Relaxed structures from a DFT study of InSb (F-43m) with S on 6.25% of the Sb sites (9.0×10²⁰ cm⁻³); periodic array of neutral dopants, at the undoped r2SCAN+rVV10 lattice

They can include metastable forms, forms that only their symmetry keeps from distorting, and reference structures, such as a clean host or a free molecule. Many lattices were held, and may come from another functional.

A doped cell (In16Sb15S), relaxed in r2SCAN on the undoped crystal's lattice:
{"group": "I-43m", "cell": {"a": 13.041}, "sites": [["In", "8c", 0.1195, 0.1195, 0.8805], ["In", "24g", 0.1242, 0.3737, 0.6263], ["S", "2a", 0, 0, 0], ["Sb", "6b", 0, 0, 0.5], ["Sb", "24g", 0.0012, 0.2477, 0.2477]]}
